At the DFT (r2SCAN) level, the (110) surface of NaI [Fm-3m] (11.3 Å film) shows a conduction band minimum below the vacuum level of 1.9 eV. Measurements on NaI (Fm-3m) find an electron affinity of 1.5 eV.
According to PBE+D3(BJ), a film, in (100) orientation, of Mg2Ge3O8 (about 10 Å thick (on the ordered crystal's own axes), with Sn for the outermost Mg) has a conduction band minimum below the vacuum level of 2.7 eV.
At the DFT (PBEsol) level, the (0001) surface of beta-Si3N4 [P63/m] (4.4 Å film) shows a conduction band minimum below the vacuum level of 4.5 eV. Experimentally, Si3N4 (amorphous) has an electron affinity of 2.1 eV.
At the DFT (PBE) level, the wolframite-type InNbO4(001) surface (10.4 Å film) shows a conduction band minimum below the vacuum level of 4.2 eV.
According to LAK, the high-temperature BaGeO3(001) surface (19.3 Å film) has a conduction band minimum below the vacuum level of 1.4 eV.
At the DFT (PBEsol) level, the (100) surface of K2HgO2 [I4/mmm] (3.9 Å film) shows a conduction band minimum below the vacuum level of 0.9 eV.
At the HSE06@PBE level, a sheet of 2H-WS2 [P63/mmc] (2 layers) shows a conduction band minimum below the vacuum level of 3.5 eV. As measured, WS2 (R3m) has an electron affinity of 3.62 eV (film, 1 layer, inverse photoemission with UPS).
According to DFT-LDA, a sheet of WMoTe4 [Cm] (3 layers) (remark: doubtful) has a conduction band minimum below the vacuum level of 4.2 eV.
According to DFT-LDA, a freestanding sheet of MoSeTe [P-3m1] (1 layer) (remark: doubtful) has a conduction band minimum below the vacuum level of 4.2 eV.
At the DFT (PBEsol) level, the Ga3AsSb2(11-20) surface [P3m1] (8.5 Å film) shows a conduction band minimum below the vacuum level of 4.0 eV.
According to DFT (PBEsol), the (11-20) surface of CaHgF2I2 [R-3m] (3.9 Å film) has a conduction band minimum below the vacuum level of 3.8 eV.
At the HSE06@PBE level, the RbNaHI(110) surface [P4mm] (12.3 Å film) shows a conduction band minimum below the vacuum level of 1.3 eV.
According to DFT-LDA, the CdHg2Zn2Te5(010) surface [Cm] (8.8 Å film) has a conduction band minimum below the vacuum level of 4.1 eV.
According to DFT-LDA, a freestanding sheet of PdPtCl4 [Pc] (1 layer) (remark: doubtful) has a conduction band minimum below the vacuum level of 5.3 eV.
According to DFT (PBE), the HfVO4(110) surface [I41md] (4.7 Å film) has a conduction band minimum below the vacuum level of 4.6 eV.
At the DFT (PBE) level, a sulfur substitutional on chlorine in a sheet of ScCl3 (1 in 24) shows a conduction band minimum below the vacuum level of 6.6 eV.
At the PBE+D3(BJ) level, a sheet of Al2SeS [P63mc] (2 layers) (remark: doubtful) shows a conduction band minimum below the vacuum level of 4.1 eV.
According to HSE06@PBE, the 3C-SiC(110) surface (6.2 Å film, hydrogen-capped) has a conduction band minimum below the vacuum level of 2.3 eV.
At the HSE06@PBE level, the YAlO3(11-20) surface [R-3c] (10.6 Å film) shows a conduction band minimum below the vacuum level of 2.1 eV.
According to DFT (r2SCAN), the (001) surface of GaScO3 [C2/m] (11.7 Å film) has a conduction band minimum below the vacuum level of 3.9 eV.
According to PBE+D4, the wurtzite BP(10-10) surface (16.5 Å film) has a conduction band minimum below the vacuum level of 4.5 eV.
At the LAK level, the (001) surface of orthorhombic Ag2SO4 [Fddd] (12.3 Å film) shows a conduction band minimum below the vacuum level of 4.8 eV.
According to DFT (PBEsol), the ordered Mg0.5Zn0.5O(11-20) surface [R-3m] (7.5 Å film) has a conduction band minimum below the vacuum level of 3.8 eV.
According to DFT-LDA, the wurtzite AlAs(10-10) surface (6.9 Å film) has a conduction band minimum below the vacuum level of 4.1 eV. As measured, AlAs (zincblende, F-43m) has an electron affinity of 3.5 eV (298 K).